Computed values

With SevenNet-l3i5 (machine-learned potential), we obtain for rhombohedral Co₂Zn₂Ni₃ (R3m, rhombohedral) a stiffness matrix element C44 of 28.43 GPa, a Poisson's ratio (Hill) of 0.360, a vL (polycrystal) of 4.941 km/s, an isotropic aggregate VS of 2.308 km/s and a Debye temperature ΘD from the average sound velocity of 340.9 K.

With HSE06 hybrid DFT, we obtain for rhombohedral B₄P₃As (R3m, rhombohedral) a calculated direct gap Eg,dir of 3.582 eV and a hole effective mass mh* harmonically averaged over directions of 0.272 m_e.

With r2SCAN meta-GGA, we obtain for Y2Co4Si3P (P4mm) (+2% uniaxial strain along [110], other dimensions held) an average nearest-neighbor distance of 2.400 Å, a minimum first-shell coordination distance d_min of P of 2.230 Å and a longest P bond length in the first coordination shell of 2.487 Å.

With PET-OMAD-S (machine-learned potential), we obtain for Sn4SSe2Te (P2/m) (at 1.5 GPa) an atomic volume of 26.1 Å^3/atom.

With GW (G0W0@HSE06), we obtain for rhombohedral Sb₂Te₃ (R3̄m, rhombohedral) a calculated energy band gap of 0.40 eV. Experimentally, Sb2Te3 (R-3m) has a band gap of 0.3 eV (rhombohedral).

Calculations on tetragonal MgLi₂SnSe₄ (I4̄, tetragonal) with MN15 yield a calculated direct gap Eg,dir of 3.994 eV. Measurements on MgLi2SnSe4 (orthorhombic diamond-like, Pmn21) find a band gap of 2.62 eV (powder, 300 K, UV-vis-NIR diffuse reflectance).

With DFT-LDA, we obtain for trigonal Sr₃Ta₂TiO₉ (P3̄m1, trigonal) (uniaxial [112̄0] strain of -2.4%) an atomic volume of 12.2 Å^3/atom.

Calculations on Ir with DFT (PBEsol) yield an electronic DOS in a window of about ±0.2 eV centered on the Fermi energy of 0.898 states/eV per atom and an average electron speed at the Fermi level of 7.996 10⁵ m/s.

Calculations on cubic Nb₇Ru (Im3̄m, cubic) (+4.5% strain along [001], no Poisson relaxation) with DFT (PBEsol) yield a calculated energy band gap of 0.00 eV.

With r2SCAN meta-GGA, we obtain for tetragonal Pd₆SbTe₂ (I4mm, tetragonal) (at 5 GPa) a lattice parameter along the a axis of 4.051 Å, a lattice parameter c of 20.14 Å, a mass per unit volume of 10.20 g/cm3, an average nearest-neighbor distance of 2.674 Å, a minimum first-shell coordination distance d_min of Pd of 2.553 Å and a longest Pd bond length in the first coordination shell of 2.872 Å.

With r2SCAN meta-GGA, we obtain for HPC-Bi₂O₃ a hole effective mass mh* harmonically averaged over directions of 2.698 m_e.

With N12, we obtain for hexagonal Ni₆CuGe (P6̄m2, hexagonal) (uniaxial [11̄00] strain of +1%) a net magnetization of 0.14 Bohr magnetons per atom.

Calculations on HfSeTe (I212121) with HSE06 hybrid DFT yield a calculated direct gap Eg,dir of 2.363 eV.

With DFT (PBEsol), we obtain for tetragonal Ru₂CoPt₄Cu (P4/mmm, tetragonal) (under biaxial strain of -1.5% in the (001) plane, other dimensions fixed) an average nearest-neighbor distance of 2.639 Å, a minimum first-shell coordination distance d_min of Co of 2.639 Å and a longest Co bond length in the first coordination shell of 2.655 Å.

Calculations on trigonal SiGe₃ (P3m1, trigonal) (+1.5% isotropic strain within the (0001) plane) with GFN1-xTB (tight binding) yield a strain energy of 4.854 meV per atom and a mean biaxial stress (tension positive) of 2.137 GPa.

With r2SCAN meta-GGA, we obtain for orthorhombic Ta₄V₂Ge₅ (Ibam, orthorhombic) an atomic volume of 15.4 Å^3/atom.

Calculations on La2Rh3Hg (R-3m) with PET-MAD-S 1.6 (machine-learned potential) (remark: without LO-TO splitting) yield a highest-frequency Γ mode without LO–TO splitting of 231 1/cm.

Calculations on Pb3CdSSe3 (Cm) with HSE06 hybrid DFT yield a calculated direct gap Eg,dir of 1.411 eV, a G_Hill of 22.46 GPa, a polycrystalline Young's modulus (Hill) of 58.47 GPa, a Poisson's ratio (Hill) of 0.302, a vL (polycrystal) of 3.207 km/s and an isotropic aggregate VS of 1.709 km/s.

Calculations on tetragonal Ba₃ZnAs₂O (P4/mmm, tetragonal) (at 1 GPa) with GLLB-SC yield a hole effective mass mh* harmonically averaged over directions of 0.367 m_e.

With r2SCAN meta-GGA, we obtain for AgAlS2O8 (C2/m) an average of the 6 shortest interatomic distances from the Al site of 1.881 Å.

Calculations on trigonal LaCu₃As₂ (P3̄m1, trigonal) (at the lattice parameters of LaCu₃P₂) with HSE06 hybrid DFT yield a calculated energy band gap of 0.00 eV.

Calculations on rhombohedral AgInS₂ (R3̄m, rhombohedral) with RPA@r2SCAN yield a ΔEf of -0.59 eV atom⁻¹.

With HSE06 hybrid DFT, we obtain for WV2CrN4 (Cmmm) a largest on-site spin moment of 2.846 μB.

With r2SCAN meta-GGA, we obtain for tetragonal La₂HfRh₄Si₃ (P4̄m2, tetragonal) an atomic volume of 18.4 Å^3/atom.